DFT results

## GeBiSbTe4 (space group R3m), 2D sheet, 1 layer
vdW-DF results
remark: doubtful
ionization potential (IP): 5.18 eV

## W2SSe3 (space group C2/m), 2D sheet, 2 layers
PBE+D3(BJ) results
cleavage energy: 0.58 J/m²

## Y2Ni2Al (space group Immm)
PBEsol results
average DOS within approximately ±0.2 eV of the Fermi level: 0.737 states/eV per atom

## ZrTa4C5 (space group C2/m), neutral Ta vacancy (VTa) (site 1 of 2), 30-atom cell, from the pure elements
PBE results
formation enthalpy: 4.23 eV

## RhPtO4 (space group Cmmm), (010)-oriented surface, 9.6 Å film
WC results
average DOS within approximately ±0.2 eV of the Fermi level: 0.583 states/eV per atom

## tantalum disilicide (TaSi2) (space group I4/mmm), (001)-oriented surface, 4.1 Å film
PBE results
remark: doubtful: it includes the strain energy of another functional's geometry
E_surf: 2.01 J/m²

## TiSi2-type titanium digermanide, (100)-oriented surface, 4.9 Å film
PBE results
average DOS within approximately ±0.2 eV of the Fermi level: 0.517 states/eV per atom

## PdNi2 (space group P-3m1)
PBEsol results
elastic stiffness coefficient c11: 343.2 GPa
elastic stiffness coefficient c12: 153.3 GPa
elastic stiffness coefficient c13: 132.4 GPa
elastic stiffness coefficient c33: 365.2 GPa
elastic stiffness coefficient c44: 81.65 GPa

## bismuth selenide (Bi2Se3) (space group Pnma), (001)-oriented surface, 11.4 Å film
HSE06@PBE results
computed minimum direct band gap: 1.773 eV
experimental value: bulk Bi2Se3 (tetradymite, R-3m): band gap 0.27 eV (298 K)

## thenardite (Na2SO4) (space group Fddd), (010) surface, 7.1 Å film
LDA results
⟨d_NN⟩: 1.697 Å
distance between the top and bottom atomic planes of the slab: 6.499 Å
shortest interatomic distance d_min: 1.466 Å

## Zr12MnNiTe4 (space group P-62m)
PBEsol results
remark: doubtful: it includes the strain energy of another functional's geometry
energy relative to the composition-weighted average of Zr6MnTe2 and Zr6NiTe2 in their P-62m forms: -8.290 meV per atom

## MnCoNi2 (space group Pmmm), (110)-oriented surface, 4.1 Å film
PBE results
remark: doubtful
average DOS within approximately ±0.2 eV of the Fermi level: 1.288 states/eV per atom
spin polarisation of the electronic states near the Fermi level: -64.54 %

## HfTi3N4 (space group R-3m), neutral Hf vacancy (VHf), 32-atom cell
r²SCAN results
average displacement of first-nearest-neighbor atoms away from the defect site: 0.070 Å
largest atomic shift in the host crystal: 0.089 Å

## silver oxide (Ag2O) (space group P4_2/nnm), neutral O self-interstitial (O_i), under +1.5% of biaxial strain in the (001) plane, 24-atom cell, Ag-rich
MACE-MPA-0 (machine-learned potential) results
formation enthalpy: 1.21 eV

## In3GaP4 (space group Cm), (010) surface, 10.2 Å film
r2SCAN+rVV10 results
remark: doubtful: it includes the strain energy of another functional's geometry
E_surf: 0.85 J/m²

## Sb2Se3, neutral Sb vacancy (3-fold site) in a sheet, 30-atom cell, Se-rich
SevenNet-0 (machine-learned potential) results
formation enthalpy: 0.37 eV

## GeSiO4 (space group Cmmm), N substituting for O (next to 1 Ge and 2 Si), under +2% of biaxial strain in the (001) plane ({001} on the underlying tetragonal axes), 6.25% N
PBEsol results
cell spin magnetic moment: 1 μ_B

## Hf3Zr2N5 (space group C2/m), neutral Hf vacancy (site 2 of 2), 30-atom cell
r²SCAN results
average displacement of first-nearest-neighbor atoms away from the defect site: 0.110 Å
largest atomic shift in the host crystal: 0.116 Å

## double perovskite NaBa2ReO6
LAK results
formation enthalpy: -2.57 eV per atom

## Mg3ZnO4 (space group P3m1), (11-20)-oriented surface, 6.4 Å film
revPBE results
computed energy band gap: 2.66 eV

## cubic K3Sb (space group Fm-3m), (110) surface, 8.9 Å film
PBEsol results
ionization potential (IP): 2.84 eV
experimental value: K3Sb (phase not stated): ionisation energy 2.6 eV (film, photoelectric threshold energy, photoemission threshold)

## Ag6InSn (space group P4/mmm), neutral Sn self-interstitial (Sn_i), 32-atom cell
PBE results
remark: doubtful
average DOS within approximately ±0.4 eV of the Fermi level: 0.317 states/eV per atom

## PtSeTe (space group P3m1), neutral Te vacancy (VTe), 27-atom cell
PBE+D3(BJ) results
average DOS within approximately ±0.4 eV of the Fermi level: 0.411 states/eV per atom

## chalcopyrite CdSnP2 (space group I-42d), (110) surface, 8.3 Å film
HSE06@PBE results
computed minimum direct band gap: 1.739 eV
experimental value: bulk CdSnP2 (I-42d): band gap 1.17 eV

## In3TeSeS, 2D sheet
PET-OMAD-S (machine-learned potential) results
alloy formation energy referenced to the corresponding In3Se2S and In3Te2S sheets: -2.500 meV per atom

## antifluorite lithium selenide, substitutional Cl on the Se site (ClSe), 1 in 16
PBE results
ΔE_sub: 1.30 eV

## boron nitride (BN) (space group P-6m2)
HSE06 results
computed minimum direct band gap: 5.842 eV
experimental value: BN (hexagonal layered, P63/mmc): smallest direct gap 6.36 eV (film, 300 K, photocurrent excitation spectroscopy)

## WMoSb2 (space group P-6m2), (11-20)-oriented surface, 5.4 Å film
AM05 results
remark: doubtful: it includes the strain energy of another functional's geometry
E_surf: 0.82 J/m²

## cobalt diphosphide (CoP2) (space group P2_1/c), (010)-oriented surface, 11.1 Å film
B3LYP results
remark: doubtful: the step to a band edge, which was taken from another method's bands, may not hold here
computed energy band gap: 0.98 eV
experimental value: bulk CoP2 (P21/c): band gap 0.34 eV (powder, temperature dependence of resistivity)

## PbSiGe2 (space group P1), neutral Pb vacancy (VPb) (site 2 of 2), 32-atom cell
r²SCAN results
average displacement of first-nearest-neighbor atoms away from the defect site: -0.475 Å
largest atomic shift in the host crystal: 0.618 Å

## zinc blende aluminum nitride, substitutional P on the N site (PN), 1 in 27
r²SCAN results
computed largest spacing between adjacent energy levels near the Fermi level: 2.829 eV
computed E_gap (HOMO-LUMO): 2.829 eV
experimental value: undoped AlN (zincblende, F-43m): band gap 5.34 eV

## rutile hafnium oxide (space group P4_2/mnm), (100)-oriented surface, 12.0 Å film
r²SCAN results
EA: 3.42 eV
experimental value: HfO2 (phase not stated): electron affinity 2.5 eV